Calculated properties

* Ba<sub>3</sub>S<sub>2</sub>Te (P-3m1, trigonal): PBEsol+D3(BJ) elastic constant C13 34.64 GPa, elastic constant C33 64.28 GPa, elastic constant C44 37.76 GPa, Poisson's ratio (Hill average) 0.267, longitudinal speed of sound in a polycrystal 3.957 km/s, transverse speed of sound in a polycrystal 2.232 km/s
* Ruddlesden-Popper strontium orthotitanate (I4/mmm, tetragonal), ε<sub>biax</sub> = +1.5% in the (110) plane: DFT-HSE06 volume 14 Å³/atom; vs observed: unstrained Sr2TiO4 (I4/mmm): volume = 13.58 Å³/atom (diffraction)
* NbP<sub>4</sub> (C2/c, monoclinic): PET-MAD-S 1.6 (machine-learned potential) volume 17 Å³/atom
* In3AlN3As (Cm): optB86b-vdW (remark: doubtful: it includes the strain energy of another functional's geometry) energy of formation -0.2 eV/atom
* CsAu2Cl2I (P21/m): DFT-PBEsol (remark: without LO-TO splitting) top optical phonon 225 cm-1
* K3BrCl2F6 (C2/m): DFT-PBEsol mean distance from Cl to its 2 nearest neighbours 1.871 Å, mean distance from Br to its 2 nearest neighbours 1.975 Å
* tantalum phosphide (I4<sub>1</sub>md, tetragonal): DFT-PBEsol volume 15 Å³/atom
* InAg<sub>2</sub>Sr (F-43m, cubic): DFT-PBEsol calculated band gap 0.0 eV